First-principles data

Li2In2GeSe6 [#9] by r²SCAN+rVV10 → volume 26 Å³ per atom [measured: volume 25.68 Å³/atom (296 K, diffraction)]
Sc4N3Br [#194] by r2SCAN → volume 14 Å³ per atom
W5Pt2 [#139], no spin by r2SCAN → volume 16 Å³ per atom
MgV10Cu7 [C2/m] by r2SCAN → volume 13 Å³ per atom
Hf2CoBi [P4/nmm] by r2SCAN → volume 22 Å³ per atom
Ta7Se2S [Cm] by r2SCAN → volume 19 Å³ per atom
Sc2Hf3Sb3 [#63] by r2SCAN → volume 22 Å³ per atom
SrMg2Te3 [#62] by r²SCAN+rVV10 → volume 30 Å³ per atom